Relaxed structures from a DFT study of interstitial Ag in GeAsSe (Pnna)

They can include metastable forms and reference structures, such as a clean host or a free molecule. Learned potentials proposed many of the starting structures, and made any amorphous part.

A periodic cell (1 Ag, 16 As, 16 Ge and 16 Se atoms, charge +1), relaxed in r2SCAN+rVV10 with forces of up to 0.11 eV/Å left:
49
Lattice="10.1717 0 0 0 10.1885 0 0 0 11.9088" pbc="T T T"
Ag 3.621 10.052 0.592
Se 0.402 8.631 1.339
Se 7.269 1.588 1.351
Se 5.553 8.53 1.406
Se 2.065 1.702 1.455
As 4.712 4.218 1.617
As 9.807 4.217 1.594
As 8.075 5.935 1.569
As 2.98 5.96 1.589
Ge 6.387 0.036 2.887
Ge 1.227 10.186 2.921
Ge 8.683 2.556 3.015
Ge 9.133 7.654 2.976
Ge 3.613 2.6 3.095
Ge 4.044 7.608 3.072
Ge 1.279 5.126 3.196
Ge 6.388 5.108 3.196
As 4.696 0.893 4.48
As 9.747 0.904 4.498
As 2.948 9.314 4.466
As 8.036 9.299 4.452
Se 7.293 3.525 4.684
Se 2.182 3.561 4.717
Se 0.359 6.723 4.667
Se 5.494 6.692 4.706
Se 4.749 3.526 7.238
Se 2.846 6.634 7.178
Se 9.816 3.511 7.309
Se 8.04 6.707 7.262
As 5.599 9.383 7.394
As 2.136 0.937 7.457
As 7.333 0.966 7.494
As 0.39 9.36 7.474
Ge 3.815 5.119 8.71
Ge 8.913 5.123 8.775
Ge 1.466 7.637 8.828
Ge 3.881 0.043 8.935
Ge 6.187 2.616 8.902
Ge 6.613 7.704 8.883
Ge 1.078 2.577 8.971
Ge 8.939 0.048 9.132
As 5.475 6.04 10.29
As 2.148 4.302 10.359
As 7.204 4.299 10.368
As 0.405 6.035 10.352
Se 3.114 8.493 10.368
Se 4.682 1.646 10.5
Se 9.861 1.607 10.647
Se 7.987 8.648 10.588

A periodic cell (1 Ag, 16 As, 16 Ge and 16 Se atoms, charge +3), relaxed in r2SCAN+rVV10 with forces of up to 0.12 eV/Å left:
49
Lattice="10.1717 0 0 0 10.1885 0 0 0 11.9088" pbc="T T T"
Ag 4.484 0.221 0.437
Se 7.315 1.343 1.313
Se 0.449 8.477 1.338
Se 2.268 1.48 1.364
Se 5.588 8.357 1.516
As 4.722 4.131 1.595
As 9.787 4.143 1.581
As 2.983 5.867 1.595
As 8.059 5.876 1.557
Ge 1.314 10.057 2.862
Ge 8.677 2.44 2.952
Ge 9.164 7.542 2.996
Ge 6.459 10.063 2.976
Ge 3.667 2.479 3.071
Ge 4.019 7.463 3.147
Ge 1.288 4.997 3.177
Ge 6.385 4.997 3.188
As 9.832 0.84 4.416
As 4.735 0.791 4.506
As 2.96 9.224 4.486
As 8.145 9.21 4.502
Se 7.252 3.344 4.623
Se 2.155 3.382 4.665
Se 0.375 6.576 4.671
Se 5.479 6.518 4.759
Se 9.713 3.654 7.242
Se 2.884 6.772 7.206
Se 4.753 3.643 7.272
Se 7.977 6.861 7.321
As 2.034 0.997 7.416
As 7.273 1.03 7.514
As 0.31 9.413 7.476
As 5.523 9.454 7.46
Ge 3.805 5.241 8.74
Ge 8.855 5.231 8.778
Ge 1.46 7.75 8.845
Ge 3.747 0.125 8.924
Ge 0.994 2.713 8.873
Ge 6.198 2.717 8.918
Ge 6.546 7.803 8.969
Ge 8.892 0.147 9.147
As 2.091 4.382 10.317
As 0.372 6.131 10.317
Se 4.416 1.899 10.395
As 7.183 4.388 10.417
As 5.435 6.116 10.363
Se 2.898 8.74 10.482
Se 9.858 1.728 10.604
Se 7.893 8.823 10.667

A periodic cell (1 Ag, 16 As, 16 Ge and 16 Se atoms, charge -1), relaxed in r2SCAN+rVV10:
49
Lattice="10.1717 0 0 0 10.1885 0 0 0 11.9088" pbc="T T T"
Ag 3.415 9.984 0.54
Se 7.087 1.631 1.292
As 9.706 4.381 1.268
Se 0.399 8.717 1.446
Se 2.006 1.652 1.539
As 7.965 6.08 1.45
Se 5.464 8.611 1.457
As 4.696 4.188 1.594
As 3.024 5.994 1.558
Ge 8.857 2.481 2.813
Ge 6.36 0.105 2.911
Ge 1.171 5.138 2.971
Ge 9.053 7.682 2.963
Ge 1.184 0.011 3.138
Ge 3.563 2.621 3.111
Ge 6.436 5.068 3.122
Ge 4.05 7.592 3.128
As 4.662 0.93 4.516
As 7.951 9.26 4.485
Se 7.444 3.519 4.553
Se 2.026 3.619 4.611
Se 0.28 6.637 4.579
As 2.976 9.277 4.568
As 9.66 0.83 4.737
Se 5.511 6.587 4.698
As 0.472 9.509 7.189
Se 4.744 3.659 7.266
Se 2.683 6.65 7.277
Se 8.171 6.665 7.349
As 5.662 9.413 7.342
As 2.217 1.053 7.368
As 7.322 1.083 7.441
Se 9.847 3.604 7.415
Ge 3.762 5.207 8.773
Ge 3.905 0.053 8.859
Ge 9.013 0.071 8.924
Ge 6.175 2.689 8.901
Ge 6.668 7.734 8.854
Ge 1.156 2.585 8.979
Ge 9 5.151 9.003
Ge 1.258 7.743 8.963
As 5.474 6.141 10.306
Se 3.223 8.508 10.326
As 7.148 4.339 10.439
Se 4.735 1.595 10.468
As 2.257 4.202 10.467
Se 8.073 8.728 10.492
Se 9.928 1.513 10.57
As 0.512 5.92 10.644

A periodic cell (1 Ag, 16 As, 16 Ge and 16 Se atoms, charge -3), relaxed in r2SCAN+rVV10 with forces of up to 0.15 eV/Å left:
49
Lattice="10.1717 0 0 0 10.1885 0 0 0 11.9088" pbc="T T T"
As 4.55 4.403 1.126
As 9.582 4.402 1.189
As 2.877 6.212 1.252
As 7.915 6.201 1.284
Se 0.177 8.796 1.343
Se 2.407 1.24 1.432
Se 7.065 1.516 1.444
Se 5.373 8.734 1.375
Ge 1.232 5.228 2.779
Ge 6.248 5.163 2.754
Ge 4.006 2.536 2.945
Ge 8.642 2.537 2.928
Ge 3.937 7.662 2.901
Ge 8.969 7.671 2.894
Ag 0.943 2.546 3.091
Ge 1.192 10.066 3.088
Ge 6.212 10.181 3.077
Se 7.149 3.696 4.409
Se 0.243 6.598 4.438
Se 5.357 6.569 4.445
Se 2.513 4 4.497
As 7.877 9.091 4.529
As 2.874 9.077 4.577
As 4.512 0.696 4.788
As 9.544 0.679 4.814
As 5.6 9.327 7.3
As 0.486 9.352 7.278
As 2.203 0.923 7.445
As 7.28 0.947 7.442
Se 4.782 3.62 7.383
Se 9.893 3.599 7.367
Se 2.95 6.631 7.419
Se 8.094 6.635 7.393
Ge 1.122 2.518 8.953
Ge 6.188 2.533 8.956
Ge 3.851 5.112 8.985
Ge 8.953 5.09 8.964
Ge 6.531 7.645 8.983
Ge 1.398 7.662 9.027
Ge 3.898 10.118 8.963
Ge 8.979 10.147 8.953
Se 4.779 1.488 10.544
Se 9.86 1.505 10.54
As 2.177 4.101 10.488
As 7.264 4.114 10.477
As 0.454 5.852 10.625
As 5.566 5.897 10.605
Se 3.078 8.577 10.566
Se 8.139 8.607 10.552

A periodic cell (1 Ag, 16 As, 16 Ge and 16 Se atoms, charge -2, net moment 1 μB), relaxed in r2SCAN+rVV10:
49
Lattice="10.1717 0 0 0 10.1885 0 0 0 11.9088" pbc="T T T"
Ag 3.376 9.996 0.531
Se 7.037 1.668 1.312
As 9.705 4.386 1.266
As 4.644 4.305 1.43
As 7.978 6.108 1.424
Se 0.351 8.761 1.433
Se 1.963 1.672 1.5
As 2.97 6.102 1.495
Se 5.468 8.678 1.468
Ge 8.832 2.5 2.81
Ge 1.196 5.159 2.94
Ge 6.331 0.15 2.979
Ge 3.653 2.61 3.011
Ge 6.379 5.088 3.014
Ge 9.043 7.7 2.962
Ge 1.18 0.043 3.125
Ge 4.024 7.643 3.093
Se 2.098 3.643 4.535
Se 7.383 3.566 4.5
As 7.947 9.268 4.503
As 4.629 0.897 4.625
Se 0.272 6.633 4.558
Se 5.478 6.586 4.632
As 2.946 9.277 4.576
As 9.651 0.845 4.738
As 0.467 9.483 7.19
Se 4.783 3.686 7.308
Se 2.769 6.626 7.34
As 5.687 9.409 7.264
As 2.21 1.026 7.373
As 7.335 1.059 7.424
Se 9.879 3.622 7.423
Se 8.116 6.639 7.414
Ge 3.928 0.004 8.815
Ge 9.008 0.044 8.931
Ge 6.199 2.643 8.908
Ge 3.819 5.185 8.879
Ge 1.164 2.567 8.983
Ge 8.987 5.129 9.029
Ge 1.292 7.729 8.98
Ge 6.601 7.724 8.95
Se 3.259 8.483 10.345
Se 4.733 1.551 10.442
As 2.251 4.166 10.497
As 7.208 4.223 10.493
As 5.534 6.022 10.465
Se 8.133 8.702 10.532
Se 9.938 1.497 10.571
As 0.519 5.906 10.648

A periodic cell (1 Ag, 16 As, 16 Ge and 16 Se atoms, net moment 1 μB), relaxed in r2SCAN+rVV10 with forces of up to 0.10 eV/Å left:
49
Lattice="10.1717 0 0 0 10.1885 0 0 0 11.9088" pbc="T T T"
Ag 3.462 9.995 0.556
Se 7.184 1.621 1.336
As 9.761 4.312 1.43
Se 5.483 8.591 1.415
Se 0.409 8.674 1.384
Se 2.041 1.693 1.483
As 8.014 6.005 1.492
As 4.707 4.212 1.598
As 3.003 5.976 1.571
Ge 6.366 0.068 2.9
Ge 8.75 2.554 2.932
Ge 1.204 0.017 3.013
Ge 9.089 7.668 2.955
Ge 3.585 2.623 3.102
Ge 1.221 5.145 3.086
Ge 4.036 7.613 3.094
Ge 6.402 5.106 3.155
As 4.658 0.903 4.49
As 2.932 9.291 4.521
As 7.995 9.278 4.463
As 9.684 0.882 4.581
Se 7.359 3.553 4.633
Se 0.316 6.697 4.62
Se 2.092 3.598 4.663
Se 5.506 6.671 4.695
Se 4.738 3.604 7.25
Se 2.765 6.638 7.204
Se 8.105 6.689 7.29
As 2.169 1.008 7.415
Se 9.834 3.561 7.363
As 0.429 9.445 7.355
As 5.649 9.42 7.37
As 7.344 1.049 7.472
Ge 3.788 5.177 8.74
Ge 3.898 0.063 8.889
Ge 6.176 2.669 8.901
Ge 8.95 5.143 8.881
Ge 1.372 7.683 8.872
Ge 6.652 7.728 8.862
Ge 8.977 0.083 9.048
Ge 1.125 2.6 8.986
As 5.475 6.103 10.292
Se 3.167 8.507 10.331
As 2.205 4.277 10.43
As 7.173 4.332 10.405
Se 4.717 1.625 10.488
As 0.448 5.984 10.488
Se 8.04 8.689 10.542
Se 9.898 1.584 10.625

A periodic cell (1 Ag, 16 As, 16 Ge and 16 Se atoms, charge -3), relaxed in r2SCAN+rVV10 with forces of up to 0.10 eV/Å left:
49
Lattice="10.1717 0 0 0 10.1885 0 0 0 11.9088" pbc="T T T"
Ag 3.323 10.021 0.513
As 4.607 4.377 1.29
As 9.707 4.358 1.282
Se 7.018 1.644 1.378
As 8.01 6.121 1.387
Se 0.315 8.806 1.417
Se 1.935 1.712 1.525
As 2.918 6.155 1.451
Se 5.454 8.703 1.5
Ge 8.819 2.5 2.848
Ge 1.223 5.14 2.928
Ge 6.346 5.102 2.908
Ge 9.052 7.698 2.949
Ge 3.764 2.604 2.996
Ge 1.168 0.067 3.129
Ge 6.292 0.143 3.073
Ge 3.993 7.639 3.073
Se 7.31 3.593 4.454
Se 2.158 3.666 4.522
Se 0.278 6.619 4.532
As 7.976 9.25 4.512
Se 5.448 6.547 4.581
As 2.918 9.251 4.566
As 4.607 0.832 4.789
As 9.654 0.844 4.785
As 5.706 9.406 7.143
As 0.479 9.425 7.187
Se 4.815 3.671 7.345
As 2.204 0.977 7.393
As 7.362 1.02 7.411
Se 9.904 3.61 7.428
Se 2.853 6.583 7.408
Se 8.098 6.622 7.463
Ge 3.977 10.133 8.77
Ge 6.238 2.588 8.903
Ge 9.007 10.164 8.934
Ge 1.167 2.535 8.983
Ge 3.879 5.132 8.975
Ge 8.987 5.104 9.035
Ge 1.338 7.697 9
Ge 6.513 7.694 9.009
Se 4.783 1.478 10.426
Se 3.317 8.442 10.361
As 2.232 4.123 10.513
As 7.281 4.106 10.512
Se 8.191 8.625 10.546
Se 9.934 1.462 10.555
As 5.591 5.889 10.617
As 0.52 5.885 10.651

The host's own cell (GeAsSe), relaxed in HSE06 with the lattice held:
{"group": "Pnna", "cell": {"a": 5.086, "b": 10.189, "c": 11.909}, "sites": [["As", "8e", 0.0793, 0.5852, 0.6323], ["Ge", "4c", 0.25, 0, 0.2658], ["Ge", "4d", 0.2032, 0.25, 0.75], ["Se", "8e", 0.0741, 0.6574, 0.1107]]}

A periodic cell (1 Ag, 16 As, 16 Ge and 16 Se atoms, charge +1), relaxed in HSE06:
49
Lattice="10.1717 0 0 0 10.1885 0 0 0 11.9088" pbc="T T T"
Ag 3.62 10.057 0.576
Se 0.403 8.629 1.348
Se 7.268 1.592 1.371
Se 5.534 8.548 1.418
Se 2.079 1.687 1.472
As 4.718 4.209 1.631
As 9.812 4.213 1.624
As 2.993 5.942 1.607
As 8.082 5.926 1.583
Ge 6.391 0.032 2.888
Ge 1.235 10.174 2.917
Ge 8.68 2.548 3.024
Ge 9.151 7.643 2.976
Ge 3.611 2.597 3.101
Ge 4.052 7.599 3.07
Ge 1.294 5.121 3.207
Ge 6.397 5.099 3.198
As 8.037 9.279 4.442
As 4.686 0.87 4.462
As 9.738 0.875 4.481
As 2.95 9.302 4.454
Se 7.281 3.505 4.676
Se 2.185 3.555 4.719
Se 0.39 6.737 4.652
Se 5.512 6.693 4.689
Se 2.854 6.652 7.192
Se 4.73 3.52 7.255
Se 9.796 3.51 7.315
Se 8.05 6.718 7.268
As 5.607 9.396 7.416
As 2.126 0.952 7.467
As 7.324 0.974 7.51
As 0.399 9.378 7.498
Ge 3.809 5.128 8.707
Ge 8.907 5.129 8.77
Ge 1.471 7.642 8.835
Ge 3.873 0.053 8.929
Ge 6.174 2.625 8.906
Ge 6.622 7.704 8.881
Ge 1.06 2.588 8.966
Ge 8.932 0.053 9.133
As 2.142 4.31 10.339
As 0.404 6.032 10.335
As 5.47 6.046 10.273
Se 3.13 8.497 10.348
As 7.196 4.315 10.352
Se 4.651 1.661 10.478
Se 9.845 1.62 10.63
Se 7.998 8.64 10.572

A periodic cell (1 Ag, 16 As, 16 Ge and 16 Se atoms, net moment 1 μB), relaxed in HSE06:
49
Lattice="10.1717 0 0 0 10.1885 0 0 0 11.9088" pbc="T T T"
Ag 3.465 10.002 0.55
Se 7.186 1.619 1.35
As 9.765 4.314 1.45
Se 5.486 8.593 1.427
Se 0.403 8.677 1.387
Se 2.03 1.687 1.51
As 8.025 6.004 1.509
As 4.703 4.203 1.621
As 3.011 5.967 1.585
Ge 6.367 0.068 2.898
Ge 8.76 2.538 2.934
Ge 1.196 0.007 3.016
Ge 9.104 7.667 2.957
Ge 3.58 2.609 3.106
Ge 1.235 5.136 3.09
Ge 4.041 7.614 3.085
Ge 6.41 5.102 3.154
As 4.662 0.894 4.48
As 2.945 9.3 4.499
As 7.992 9.271 4.453
As 9.681 0.854 4.59
Se 7.352 3.532 4.609
Se 0.34 6.703 4.602
Se 2.105 3.593 4.662
Se 5.51 6.676 4.672
Se 2.773 6.659 7.234
Se 4.725 3.585 7.27
Se 8.117 6.71 7.312
As 2.162 1.013 7.434
Se 9.813 3.56 7.375
As 5.641 9.426 7.379
As 0.435 9.457 7.358
As 7.332 1.037 7.476
Ge 3.786 5.175 8.739
Ge 3.898 0.074 8.893
Ge 6.171 2.662 8.901
Ge 8.942 5.147 8.883
Ge 1.372 7.695 8.882
Ge 6.654 7.74 8.862
Ge 8.977 0.086 9.037
Ge 1.107 2.609 8.983
As 5.478 6.106 10.271
Se 3.183 8.509 10.309
As 2.193 4.285 10.408
As 7.163 4.336 10.388
Se 4.699 1.643 10.476
As 0.443 5.985 10.477
Se 8.058 8.685 10.52
Se 9.879 1.597 10.603

A periodic cell (1 Ag, 16 As, 16 Ge and 16 Se atoms, charge -1), relaxed in HSE06:
49
Lattice="10.1717 0 0 0 10.1885 0 0 0 11.9088" pbc="T T T"
Ag 3.417 9.985 0.542
Se 7.096 1.641 1.313
As 9.713 4.383 1.292
As 7.973 6.071 1.467
Se 5.476 8.611 1.47
Se 0.393 8.725 1.452
Se 1.997 1.643 1.572
As 4.692 4.18 1.611
As 3.034 5.981 1.572
Ge 8.879 2.466 2.824
Ge 6.373 0.106 2.909
Ge 1.185 5.132 2.979
Ge 9.068 7.675 2.963
Ge 1.173 0.001 3.147
Ge 3.563 2.607 3.116
Ge 6.439 5.061 3.12
Ge 4.055 7.596 3.114
As 4.666 0.912 4.503
Se 7.434 3.494 4.525
As 7.954 9.249 4.48
As 2.984 9.282 4.546
Se 2.041 3.617 4.609
Se 0.307 6.649 4.563
Se 5.517 6.602 4.667
As 9.661 0.8 4.765
As 0.468 9.521 7.173
Se 4.731 3.643 7.284
Se 2.691 6.671 7.312
As 2.201 1.058 7.384
As 7.308 1.072 7.439
Se 9.826 3.601 7.427
Se 8.182 6.684 7.368
As 5.65 9.424 7.36
Ge 3.761 5.203 8.773
Ge 3.89 0.055 8.865
Ge 9.014 0.085 8.905
Ge 6.165 2.679 8.896
Ge 6.674 7.745 8.852
Ge 1.143 2.6 8.978
Ge 8.991 5.154 9.003
Ge 1.248 7.759 8.971
As 5.48 6.141 10.282
Se 3.229 8.505 10.315
Se 4.715 1.609 10.45
As 7.137 4.337 10.417
Se 9.91 1.531 10.546
As 2.242 4.218 10.451
Se 8.106 8.724 10.457
As 0.501 5.922 10.633

A periodic cell (1 Ag, 16 As, 16 Ge and 16 Se atoms, charge -2, net moment 1 μB), relaxed in HSE06:
49
Lattice="10.1717 0 0 0 10.1885 0 0 0 11.9088" pbc="T T T"
Ag 3.371 10.001 0.524
Se 7.039 1.67 1.349
As 9.709 4.38 1.289
As 4.65 4.303 1.441
As 7.994 6.101 1.436
Se 0.349 8.767 1.446
Se 1.956 1.665 1.542
As 2.978 6.082 1.508
Se 5.464 8.677 1.489
Ge 8.844 2.488 2.83
Ge 1.205 5.151 2.947
Ge 6.331 0.143 2.987
Ge 3.659 2.604 3.023
Ge 6.388 5.086 3.009
Ge 9.056 7.695 2.964
Ge 1.169 0.036 3.14
Ge 4.024 7.633 3.089
Se 7.367 3.549 4.479
Se 2.115 3.645 4.534
Se 0.296 6.644 4.543
As 7.952 9.259 4.497
As 4.627 0.878 4.627
Se 5.486 6.587 4.609
As 2.951 9.274 4.558
As 9.65 0.82 4.77
As 0.475 9.494 7.169
Se 4.768 3.671 7.327
As 5.681 9.423 7.266
As 2.202 1.035 7.382
As 7.326 1.056 7.423
Se 9.856 3.616 7.434
Se 2.771 6.647 7.373
Se 8.129 6.658 7.431
Ge 3.924 0.012 8.81
Ge 9.013 0.049 8.906
Ge 6.197 2.643 8.903
Ge 3.811 5.18 8.878
Ge 6.599 7.733 8.937
Ge 1.151 2.579 8.976
Ge 8.984 5.135 9.027
Ge 1.284 7.744 8.987
Se 3.274 8.487 10.321
Se 4.726 1.56 10.421
As 5.533 6.023 10.442
Se 9.919 1.508 10.541
As 2.231 4.179 10.482
As 7.201 4.233 10.472
Se 8.155 8.695 10.486
As 0.512 5.91 10.639

A periodic cell (1 Ag, 16 As, 16 Ge and 16 Se atoms, charge -3), relaxed in HSE06 with forces of up to 0.11 eV/Å left:
49
Lattice="10.1717 0 0 0 10.1885 0 0 0 11.9088" pbc="T T T"
As 4.557 4.413 1.117
As 9.59 4.4 1.2
As 2.899 6.205 1.24
As 7.936 6.188 1.294
Se 5.377 8.746 1.395
Se 0.202 8.784 1.372
Se 2.426 1.195 1.486
Se 7.035 1.51 1.458
Ge 6.254 5.155 2.738
Ge 1.246 5.248 2.765
Ge 4.036 2.529 2.943
Ge 8.634 2.534 2.914
Ge 3.945 7.654 2.897
Ge 8.979 7.67 2.898
Ag 0.953 2.537 3.123
Ge 1.207 10.031 3.122
Ge 6.206 10.18 3.095
Se 7.125 3.682 4.375
Se 2.538 4.022 4.436
Se 0.268 6.616 4.421
Se 5.38 6.568 4.416
As 7.879 9.082 4.522
As 2.887 9.033 4.593
As 9.556 0.647 4.811
As 4.499 0.668 4.794
As 5.593 9.335 7.305
As 0.486 9.361 7.271
As 2.197 0.936 7.449
As 7.27 0.951 7.445
Se 4.762 3.631 7.405
Se 9.864 3.61 7.383
Se 8.082 6.649 7.41
Se 2.938 6.655 7.437
Ge 8.97 10.134 8.933
Ge 1.098 2.529 8.953
Ge 6.172 2.539 8.961
Ge 3.836 5.133 8.988
Ge 8.941 5.108 8.971
Ge 1.395 7.682 9.042
Ge 6.531 7.663 8.995
Ge 3.884 10.114 8.95
Se 4.756 1.48 10.521
Se 9.836 1.49 10.511
As 2.163 4.121 10.479
As 7.247 4.14 10.47
Se 8.17 8.594 10.535
As 0.45 5.862 10.616
As 5.555 5.915 10.597
Se 3.105 8.572 10.553

A periodic cell (1 Ag, 16 As, 16 Ge and 16 Se atoms, charge -3), relaxed in HSE06:
49
Lattice="10.1717 0 0 0 10.1885 0 0 0 11.9088" pbc="T T T"
Ag 3.311 10.027 0.49
As 4.618 4.384 1.291
As 9.711 4.351 1.306
Se 6.999 1.647 1.405
As 2.93 6.146 1.448
As 8.024 6.11 1.407
Se 1.935 1.681 1.543
Se 5.429 8.741 1.522
Se 0.319 8.82 1.46
Ge 8.818 2.48 2.857
Ge 1.246 5.128 2.925
Ge 6.356 5.088 2.906
Ge 3.792 2.572 2.968
Ge 9.069 7.687 2.964
Ge 6.287 0.151 3.092
Ge 3.993 7.637 3.069
Ge 1.174 0.071 3.154
Se 7.313 3.587 4.446
Se 2.195 3.647 4.487
Se 0.318 6.617 4.517
As 7.969 9.235 4.511
Se 5.462 6.55 4.553
As 2.92 9.235 4.573
As 4.607 0.806 4.812
As 9.649 0.813 4.812
As 5.701 9.427 7.125
As 0.484 9.443 7.167
As 2.202 0.992 7.383
As 7.364 1.026 7.405
Se 9.885 3.62 7.437
Se 4.801 3.678 7.371
Se 2.843 6.602 7.454
Se 8.092 6.63 7.474
Ge 3.967 10.135 8.748
Ge 6.237 2.594 8.899
Ge 9.005 10.148 8.908
Ge 1.146 2.535 8.971
Ge 3.867 5.138 8.992
Ge 8.982 5.119 9.039
Ge 1.324 7.72 9.025
Ge 6.511 7.713 9.009
Se 3.329 8.463 10.337
Se 4.771 1.473 10.386
Se 9.915 1.446 10.519
As 2.211 4.12 10.502
As 7.268 4.128 10.5
Se 8.216 8.618 10.526
As 5.586 5.904 10.608
As 0.518 5.881 10.654

The host's own cell (GeAsSe), relaxed in DD-RSH-CAM with the lattice held:
{"group": "Pnna", "cell": {"a": 5.086, "b": 10.189, "c": 11.909}, "sites": [["As", "8e", 0.0792, 0.5854, 0.6317], ["Ge", "4c", 0.25, 0, 0.2657], ["Ge", "4d", 0.203, 0.25, 0.75], ["Se", "8e", 0.0739, 0.6572, 0.1106]]}

A periodic cell (1 Ag, 16 As, 16 Ge and 16 Se atoms, charge +1), relaxed in DD-RSH-CAM:
49
Lattice="10.1717 0 0 0 10.1885 0 0 0 11.9088" pbc="T T T"
Ag 3.622 10.057 0.577
Se 0.403 8.633 1.347
Se 7.267 1.589 1.37
Se 5.552 8.533 1.425
Se 2.065 1.7 1.48
As 4.719 4.207 1.626
As 9.812 4.213 1.618
As 2.993 5.943 1.601
As 8.081 5.929 1.574
Ge 6.395 0.028 2.89
Ge 1.231 10.179 2.92
Ge 8.678 2.548 3.024
Ge 9.152 7.643 2.976
Ge 3.606 2.6 3.104
Ge 4.059 7.595 3.071
Ge 1.294 5.12 3.206
Ge 6.398 5.1 3.197
As 4.686 0.871 4.467
As 9.736 0.879 4.491
As 2.95 9.3 4.457
As 8.039 9.277 4.452
Se 7.282 3.507 4.678
Se 2.184 3.559 4.726
Se 0.39 6.736 4.653
Se 5.512 6.688 4.697
Se 2.852 6.646 7.183
Se 4.73 3.522 7.251
Se 9.795 3.511 7.315
Se 8.05 6.717 7.266
As 5.608 9.394 7.407
As 2.125 0.954 7.46
As 7.326 0.975 7.503
As 0.397 9.377 7.488
Ge 3.808 5.128 8.707
Ge 8.905 5.128 8.772
Ge 1.471 7.638 8.826
Ge 3.874 0.052 8.925
Ge 6.174 2.627 8.902
Ge 6.623 7.704 8.881
Ge 1.058 2.589 8.968
Ge 8.933 0.054 9.133
As 2.143 4.309 10.349
As 0.404 6.035 10.339
As 5.469 6.047 10.279
Se 3.128 8.493 10.338
As 7.195 4.314 10.36
Se 4.65 1.665 10.473
Se 9.845 1.62 10.633
Se 8 8.64 10.573

A periodic cell (1 Ag, 16 As, 16 Ge and 16 Se atoms, net moment 1 μB), relaxed in DD-RSH-CAM:
49
Lattice="10.1717 0 0 0 10.1885 0 0 0 11.9088" pbc="T T T"
Ag 3.467 10.003 0.552
Se 7.185 1.619 1.35
As 9.764 4.31 1.446
Se 5.503 8.581 1.434
Se 0.402 8.681 1.386
Se 2.017 1.7 1.517
As 8.026 6.003 1.503
As 4.703 4.201 1.615
As 3.012 5.968 1.579
Ge 6.37 0.066 2.9
Ge 8.757 2.538 2.935
Ge 1.193 0.012 3.017
Ge 9.106 7.667 2.957
Ge 3.576 2.612 3.109
Ge 1.236 5.134 3.09
Ge 4.046 7.611 3.087
Ge 6.41 5.102 3.153
As 4.661 0.894 4.487
As 2.944 9.298 4.502
As 7.992 9.269 4.461
As 9.679 0.858 4.597
Se 7.352 3.533 4.611
Se 0.34 6.702 4.604
Se 2.107 3.597 4.67
Se 5.511 6.671 4.678
Se 2.771 6.651 7.225
Se 4.724 3.586 7.267
Se 8.116 6.709 7.309
As 2.162 1.015 7.428
Se 9.812 3.561 7.374
As 5.642 9.426 7.371
As 0.435 9.455 7.353
As 7.334 1.039 7.47
Ge 3.786 5.175 8.739
Ge 3.898 0.072 8.888
Ge 6.17 2.664 8.899
Ge 8.94 5.148 8.883
Ge 1.374 7.691 8.872
Ge 6.655 7.74 8.863
Ge 8.978 0.085 9.038
Ge 1.105 2.61 8.984
As 5.477 6.108 10.277
Se 3.181 8.504 10.298
As 2.192 4.287 10.415
As 7.162 4.334 10.397
Se 4.694 1.646 10.471
As 0.444 5.992 10.48
Se 8.062 8.683 10.521
Se 9.878 1.597 10.606

A periodic cell (1 Ag, 16 As, 16 Ge and 16 Se atoms, charge -1), relaxed in DD-RSH-CAM:
49
Lattice="10.1717 0 0 0 10.1885 0 0 0 11.9088" pbc="T T T"
Ag 3.417 9.989 0.544
Se 7.091 1.642 1.312
As 9.714 4.376 1.292
As 7.975 6.069 1.461
Se 5.491 8.602 1.476
Se 0.391 8.73 1.451
Se 1.98 1.661 1.579
As 4.693 4.177 1.605
As 3.035 5.982 1.567
Ge 8.874 2.464 2.823
Ge 6.374 0.106 2.911
Ge 1.188 5.13 2.981
Ge 9.07 7.674 2.963
Ge 1.171 0.007 3.146
Ge 3.558 2.61 3.118
Ge 6.44 5.058 3.12
Ge 4.061 7.593 3.116
As 4.665 0.914 4.509
Se 7.435 3.493 4.527
As 7.956 9.249 4.486
As 2.982 9.281 4.547
Se 2.044 3.622 4.619
Se 0.308 6.648 4.566
Se 5.52 6.596 4.672
As 9.661 0.806 4.769
As 0.467 9.519 7.17
Se 4.73 3.645 7.28
Se 2.688 6.664 7.303
As 2.201 1.058 7.379
As 7.311 1.074 7.434
Se 9.826 3.603 7.425
Se 8.18 6.683 7.366
As 5.652 9.424 7.353
Ge 3.76 5.204 8.772
Ge 3.89 0.052 8.861
Ge 9.015 0.083 8.907
Ge 6.163 2.681 8.893
Ge 6.676 7.745 8.853
Ge 1.141 2.6 8.979
Ge 8.99 5.156 9.003
Ge 1.25 7.756 8.963
As 5.478 6.143 10.288
Se 3.23 8.498 10.305
Se 4.71 1.611 10.445
As 7.136 4.336 10.425
Se 9.909 1.53 10.549
As 2.241 4.22 10.457
Se 8.109 8.72 10.46
As 0.502 5.928 10.634

A periodic cell (1 Ag, 16 As, 16 Ge and 16 Se atoms, charge -2, net moment 1 μB), relaxed in DD-RSH-CAM:
49
Lattice="10.1717 0 0 0 10.1885 0 0 0 11.9088" pbc="T T T"
Ag 3.371 10.005 0.527
Se 7.033 1.673 1.346
As 9.71 4.373 1.289
As 4.649 4.297 1.438
As 7.996 6.099 1.431
Se 0.348 8.773 1.445
Se 1.938 1.683 1.548
As 2.98 6.081 1.505
Se 5.479 8.668 1.494
Ge 8.839 2.485 2.828
Ge 6.333 0.144 2.987
Ge 3.652 2.606 3.025
Ge 1.207 5.148 2.951
Ge 6.389 5.082 3.009
Ge 9.059 7.694 2.964
Ge 1.165 0.044 3.14
Ge 4.031 7.63 3.091
Se 7.368 3.546 4.481
Se 2.118 3.649 4.544
Se 0.297 6.643 4.545
As 7.952 9.259 4.502
As 4.625 0.882 4.63
Se 5.488 6.581 4.614
As 2.95 9.275 4.558
As 9.649 0.826 4.776
As 0.475 9.491 7.166
Se 4.768 3.673 7.324
As 5.684 9.421 7.258
As 2.202 1.035 7.378
As 7.329 1.056 7.419
Se 9.855 3.618 7.432
Se 2.767 6.641 7.363
Se 8.126 6.659 7.428
Ge 3.925 0.007 8.806
Ge 9.014 0.046 8.909
Ge 6.196 2.645 8.901
Ge 3.811 5.184 8.876
Ge 6.601 7.734 8.938
Ge 1.148 2.58 8.977
Ge 8.983 5.138 9.027
Ge 1.288 7.742 8.98
Se 3.276 8.477 10.313
Se 4.722 1.561 10.415
As 5.533 6.025 10.447
Se 9.918 1.508 10.543
As 2.231 4.181 10.486
As 7.201 4.232 10.478
Se 8.158 8.691 10.49
As 0.513 5.917 10.64
